Computed values

Compound; Symmetry; Case; lab value; Functional; Remark; Result
spinel ZnGa2O4; Fd-3m; -; bulk modulus 233 GPa (spinel); LAK; -; bulk modulus 192 GPa
Cs2ZnSn3Se8; P212121; -; a = 7.815, b = 12.653, c = 18.375 Å (293 K, diffraction, on the paper's own axes); B3LYP; it relaxed far from the starting structure; "lattice parameter along the a axis 8.047 Å; b lattice parameter 14.584 Å; unit-cell edge length c 19.280 Å"
Re2Al; I4/mmm; -; a = 2.98, c = 9.58 Å (powder); BEEF-vdW; -; "lattice parameter along the a axis 3.001 Å; unit-cell edge length c 9.641 Å"
A15 Ti3Ir; -; -; volume 15.64 Å³/atom (diffraction); rev-vdW-DF2; -; mean atomic volume 15.4 Å³ per atom
EuZnGeS4; Fddd; -; -; revPBE+D3; in its own antiferromagnetic order; total magnetic moment per atom 0.00 Bohr magnetons per atom
Cd4As2Br3; Pa-3; at the r2SCAN+rVV10 geometry; -; r2SCAN0; -; calculated direct band gap 2.76 eV
rock-salt BaSe; Fm-3m; -; -; HSE; -; "polycrystalline shear modulus G 22.6 GPa; isotropic Young's modulus 56.7 GPa; Poisson's ratio (polycrystalline average) 0.252; elastic stiffness coefficient c11 85.3 GPa; elastic stiffness coefficient c12 14.5 GPa; elastic stiffness coefficient c13 14.5 GPa"
double perovskite Sr2YNbO6; -; -; band gap 3.9 eV (powder, diffuse reflectance); r2SCANh; -; calculated direct band gap 4.75 eV
Cs2Cd3Te4; Ibam; -; band gap 2.45 eV (single crystal, direct, undoped); LAK; -; calculated band gap 2.12 eV
NaV2O4; C2/c; -; -; HSE; -; spin magnetic moment of V 1.15 Bohr magnetons
Tl4CdI6; P4/mnc; -; band gap 2.8 eV (direct); HSE; -; calculated direct band gap 2.91 eV
Ni2B; I4/mcm; -; formation enthalpy -63.8 kJ/mol, or -0.22 eV/atom (tetragonal, 298 K); optB86b-vdW; -; formation enthalpy -0.29 eV/atom